Calculated properties

At the r2SCAN+rVV10 level, triclinic CrTe$_5$ [P-1] shows a largest atomic moment of 2.92 μB, a magnetisation of 0.00 T, a size of the spin polarisation at Fermi level of 0.00 % and a lead of parallel spins over the best other order of -43 meV per magnetic atom.

At the r²SCAN level, interstitial C in HfTi4N4 [I4/m] shows a binding energy of one added C atom of 1.77 eV, a volume that one added C atom takes up of 2.0 Å³ and a change of the cell's net moment with one C atom added of 0.00 μB.

Experimentally, FeSb2 (Pnnm) has a volume of 20.32 Å³/atom (diffraction). According to r2SCAN+rVV10, orthorhombic iron diantimonide [Pnnm] has a volume of 20.8 Å³ per atom.

According to r²SCAN, hexagonal CoOs$_3$ [P6$_3$/mmc] has a density of 20.01 g/cm³, an energy above competing phases of 129 meV/atom, a cohesive energy of 7.14 eV/atom and a states at Fermi level of 0.71 per eV per atom.